Simulation summary

With LDA, we obtain for the Sc-Ti-W compound ScTi6W (space group No. 187) a density of states within about 0.2 eV of the Fermi level of 1.299 states/eV per atom.
With PBEsol, we obtain for Mg3SeTe2 (space group P3m1) (+0.5% biaxial strain in the (0001) plane) a calculated band gap of 1.81 eV.
With PET-MAD-S 1.6 (machine-learned potential), we obtain for gallium aluminum nitride (GaAlN2) (space group No. 160) (remark: without LO-TO splitting) a top optical phonon of 720 cm⁻¹.
Calculations on FeNi2 (space group Cmmm) with SevenNet-0 (machine-learned potential) yield an energy relative to the I4/mmm order of -42.94 meV/atom.
When ZnAl2O4 (Fd-3m) is measured, the volume is 9.46 Å³/atom (diffraction). With PBEsol, we obtain for zinc aluminate spinel a volume of 9.5 Å³ per atom.
With r²SCAN, we obtain for a nanosheet of tungsten molybdenum selenide (WMoSe4) an ionization potential of 5.32 eV.
Calculations on Zr2N2O (space group Cc) (on the lattice of Ti2N2O) with HSE06 yield a calculated smallest direct gap of 3.351 eV.
Calculations on Sc3GaO6 (space group R3) (on the lattice of In3GaO6) with PBEsol yield a mean distance to the nearest neighbour of 2.054 Å and a mean distance from the Sc site to its 6 nearest neighbours of 2.161 Å.
Calculations on Ge5SiN8 (space group No. 216) with revPBE yield an energy of formation of 0.09 eV per atom.
With PBE, we obtain for Ba2HfO4 (space group I4/mmm) (at 8 GPa) (remark: without LO-TO splitting) a top optical phonon of 578 cm⁻¹.
Calculations on Cs4MgAs2Cl12 (space group No. 166) (+0.5% biaxial strain parallel to (10-10)) with PBEsol (remark: doubtful) yield a mean electron mass of 0.54 electron masses.
When unstrained CuGaSe2 (I-42d) is measured, the volume is 21.76 Å³/atom (293 K, diffraction). With PET-OMat-S (machine-learned potential), we obtain for chalcopyrite CGSe (space group No. 122) (+1.5% biaxial strain parallel to (001)) a volume of 22.9 Å³ per atom.
With PBEsol, we obtain for InAlPAs (space group R3m) (remark: without LO-TO splitting) a top optical phonon of 377 cm⁻¹.
Measurements on Pb0.5Sr0.5TiO3 (alloy) find an optical gap of 3.55 eV (film). With PBE, we obtain for PbSrTi2O6 (space group P4mm) (-3% uniaxial strain along [110]) a calculated band gap of 1.84 eV.
With PBE, we obtain for cesium rubidium magnesium chloride (CsRbMg2Cl6) (space group No. 187) (-1% biaxial strain parallel to (0001)) a calculated smallest direct gap of 5.045 eV.
Calculations on Fe2AsBr (space group No. 187) with rev-vdW-DF2 yield a net moment of 0.91 μB per atom.
With PBE+D3(BJ), we obtain for In4Se3S (space group No. 187) a hole mass (harmonic mean over directions) of 0.119 m_e and an energy relative to the P3m1 order with 17% unlike pairs of 0.033 meV/atom.
Calculations on half-Heusler titanium nickel stannide (+2.25% biaxial strain parallel to (001)) with PBE yield an energy relative to the unstrained cell of 12.26 meV/atom and a mean in-plane stress, positive in tension of 5.001 GPa.
Calculations on a sheet of ZrSnS2Se2 (-1.5% biaxial strain in its plane) with PBE yield an energy relative to the unstrained cell of 4.509 meV/atom and a mean in-plane stress, positive in tension of -1.167 N/m.
With PET-OMat-S (machine-learned potential), we obtain for beta-TaNO (space group No. 14) (+0.8% biaxial strain parallel to (010)) an energy relative to the unstrained cell of 1.923 meV/atom and a mean in-plane stress, positive in tension of 3.525 GPa.
Calculations on Zn2SeTe (space group No. 156) (-0.5% biaxial strain parallel to (11-20)) with PBEsol yield a lowest optical phonon at the zone centre (negative if imaginary) of 42.91 cm⁻¹.
With LDA, we obtain for TaNbS2Te2 (space group P-6m2) (+3% biaxial strain in the (0001) plane, other dimensions held) a density of states within about 0.2 eV of the Fermi level of 0.875 states/eV per atom.
With r²SCAN, we obtain for Ga2NP (space group No. 8) a calculated band gap of 0.18 eV.
Calculations on cesium silver oxide (Cs3AgO) (space group No. 194) (-2% biaxial strain parallel to (10-10)) with PBEsol (remark: doubtful) yield a hole mass (harmonic mean over directions) of 1.153 m_e.